Computed values

[r2SCAN+rVV10] ZrMoSe3Te (P3m1), -1.6% biaxial strain in the (0001) plane: DOS near E_F (about ±0.2 eV) = 0.384 states/eV per atom, energy relative to the unstrained structure = 4.779 meV/atom, average in-plane normal stress (+ tensile, − compressive) = -1.968 GPa
[WC] hafnium indium carbide MAX phase (P63/mmc): DOS near E_F (about ±0.2 eV) = 0.248 states/eV per atom
[WC] cubic La3ScBr3 (Pm-3m), constrained to the La3GaBr3 lattice: DOS near E_F (about ±0.2 eV) = 1.311 states/eV per atom
[WC] tetragonal RuCuGa (I4mm), constrained to the RuCuAl lattice: DOS near E_F (about ±0.2 eV) = 0.955 states/eV per atom, Fermi-surface average of v_F = 2.989 10⁵ m/s
[BLYP] trigonal AuBiSeTe (P3m1), at 2 GPa: DOS near E_F (about ±0.2 eV) = 0.217 states/eV per atom, Fermi-surface average of v_F = 3.173 10⁵ m/s
[LAK] trigonal ZrTaWN3 (P3m1), at 10 GPa: DOS near E_F (about ±0.2 eV) = 0.409 states/eV per atom
[rVV10] orthorhombic CrTi2HfN4 (Pmmm): DOS near E_F (about ±0.2 eV) = 0.399 states/eV per atom, spin polarization around the Fermi energy = -7.50 %, maximum atom-resolved spin moment = 1.972 μ_B
[PBE] cubic tantalum (Im-3m): DOS near E_F (about ±0.2 eV) = 1.356 states/eV per atom, Fermi-surface average of v_F = 5.850 10⁵ m/s
[PBE] rhombohedral LuMnNi4In2 (R-3m), +1.6% biaxial (0001) strain at constant perpendicular cell length: DOS near E_F (about ±0.2 eV) = 0.611 states/eV per atom, spin polarization around the Fermi energy = -22.81 %, maximum atom-resolved spin moment = 3.673 μ_B, energy relative to the unstrained structure = 6.563 meV/atom, average in-plane normal stress (+ tensile, − compressive) = 4.174 GPa
[PBE] ScTaSe2Te2, two-dimensional (2D) nanosheet: DOS near E_F (about ±0.2 eV) = 0.272 states/eV per atom
[r2SCAN+D3(BJ)-ATM] trigonal HfTaS3Se (P3m1): DOS near E_F (about ±0.2 eV) = 0.364 states/eV per atom
[PBEsol] cubic zirconium nitride, uniaxially strained by +2% along [110]: DOS near E_F (about ±0.2 eV) = 0.326 states/eV per atom, Fermi-surface average of v_F = 10.20 10⁵ m/s, energy relative to the unstrained structure = 4.380 meV/atom, uniaxial tensile stress (negative in compression) = 6.612 GPa
[PBEsol] monoclinic TiPt2NiSi4 (Pm), +2.4% biaxial (010) strain at constant perpendicular cell length: DOS near E_F (about ±0.2 eV) = 0.615 states/eV per atom, energy relative to the unstrained structure = 18.65 meV/atom, average in-plane normal stress (+ tensile, − compressive) = 8.025 GPa
[PW91] tetragonal MgCdGe (I-4m2): DOS near E_F (about ±0.2 eV) = 0.465 states/eV per atom, Fermi-surface average of v_F = 8.460 10⁵ m/s
[PBEsol] trigonal Pt2Al3 (P-3m1), at 16 GPa: DOS near E_F (about ±0.2 eV) = 0.165 states/eV per atom
[PBEsol] FeGaO2Cl2, two-dimensional (2D) nanosheet, constrained to the FeAlO2Cl2 lattice: DOS near E_F (about ±0.2 eV) = 0.547 states/eV per atom, spin polarization around the Fermi energy = -38.41 %, maximum atom-resolved spin moment = 3.347 μ_B
[LDA] B2 MnRh: DOS near E_F (about ±0.2 eV) = 0.789 states/eV per atom, Fermi-surface average of v_F = 4.330 10⁵ m/s, spin polarization around the Fermi energy = 64.76 %, maximum atom-resolved spin moment = 3.195 μ_B [expt.: MnRh (tetragonal CuAu (L1_0) type, P4/mmm): ordered moment 2.3 μB (for Mn, 77 K, neutron diffraction)]
[PBEsol] C15 yttrium dialuminide, constrained to the CaAl2 lattice: DOS near E_F (about ±0.2 eV) = 0.602 states/eV per atom
[BLYP] beta-FeB (Pnma), +0.8% biaxial strain in the (001) plane: DOS near E_F (about ±0.2 eV) = 0.811 states/eV per atom, spin polarization around the Fermi energy = -75.22 %, maximum atom-resolved spin moment = 1.194 μ_B [expt.: unstrained FeB (Pnma): ordered moment 1.1 μB (for Fe, 4 K, magnetisation)]
[LDA] orthorhombic Nb2W2C3N (Fmm2): DOS near E_F (about ±0.2 eV) = 0.377 states/eV per atom
[PBEsol] rhombohedral TiAlO3 (R32) (remark: doubtful: the average over energy may be far from the value at the Fermi level itself, and can even change the other way): DOS near E_F (about ±0.2 eV) = 0.408 states/eV per atom
[r2SCAN] hexagonal SrMg3 (P63/mmc): DOS near E_F (about ±0.2 eV) = 0.656 states/eV per atom
[r2SCAN] TiNbN2 (P4/mmm), on the lattice of HfNbN2: DOS near E_F (about ±0.2 eV) = 0.513 states/eV per atom, Fermi-surface average of v_F = 7.211 10⁵ m/s
[rSCAN] TiRh (P4/mmm): DOS near E_F (about ±0.2 eV) = 1.114 states/eV per atom, Fermi-surface average of v_F = 3.765 10⁵ m/s